First-principles data

Formula; Symmetry; System; observed; Theory; Remark; Result
WMoGe2Si2; -; (100) film, about 8 Å thick (on the ordered crystal's own axes), with V for the outermost Ge; -; DFT (PBEsol); -; E_vac − EF 4.05 eV
Li₂AgP; No. 194; (0001) surface plane, film thickness 15.2 Å; -; DFT (PBEsol); -; "mean distance to the closest neighbouring atom 2.498 Å; slab thickness d between the centres of the outermost atoms 13.78 Å; shortest interatomic distance 2.472 Å"
GeO₂; -; (001)-oriented film, t ≈ 7 Å, outermost Ge atoms replaced with Sn; -; DFT (PBEsol); -; electron affinity (EA) 5.52 eV
pyrite-type ZnSe₂; No. 205; -; -; DFT (PBE); -; average volume per atom 21.4 A^3/atom
spinel CdGa2O4; Fd-3m; neutral Cd vacancy, 28-atom cell, from the pure elements; -; PET-OMat-S (machine-learned potential); -; defect formation energy 5.12 eV
face-centered cubic Ti; -; (001) surface plane, film thickness 12.2 Å; bulk Ti (P63/mmc): band gap 0 eV (a metal, no gap); DFT (PBE); -; calculated bandgap energy 0.00 eV
fcc Sn; -; (311) surface plane, film thickness 8.6 Å; -; DFT (r2SCAN); doubtful: the cells may differ in a second way, such as a distortion that only some of them made, so their differences needn't come from the stated change; near-Fermi-level density of states (DOS, window half-width ≈ 0.2 eV) 0.503 states/eV per atom
TaNb2C3; Immm; -; -; DFT (PBEsol); -; "near-Fermi-level density of states (DOS, window half-width ≈ 0.4 eV) 0.340 states/eV per atom; direction-averaged ωp 7.262 eV; direction-averaged ρλ 7.869 10⁻¹⁶ Ω m²; mixing energy relative to TaC and NbC in the Fm3̄m structure -4.003 meV atom⁻¹"
Ti₂RuCu; No. 123; (110) surface plane, film thickness 6.5 Å; -; DFT (r2SCAN); -; near-Fermi-level density of states (DOS, window half-width ≈ 0.2 eV) 0.909 states/eV per atom
Pt₃PdSi₄; No. 6; with +1.5% equibiaxial strain parallel to (010) in the ordered crystal's frame; -; DFT-LDA; -; near-Fermi-level density of states (DOS, window half-width ≈ 0.4 eV) 0.255 states/eV per atom
zinc-blende AlAs; F-43m; (110) surface, 16.2 Å film; AlAs (F-43m): ionisation energy 6 eV; LAK; -; ionization energy 5.68 eV
GeSi₂O₆; No. 5; -; -; DFT (PBEsol); -; "length of lattice vector a 8.661 Å; b 4.924 Å; unit cell dimension c 5.506 Å; ρ_calc 3.180 g/cc; mean distance to the closest neighbouring atom 1.638 Å; average distance between Ge and its 4 nearest neighbours 1.743 Å"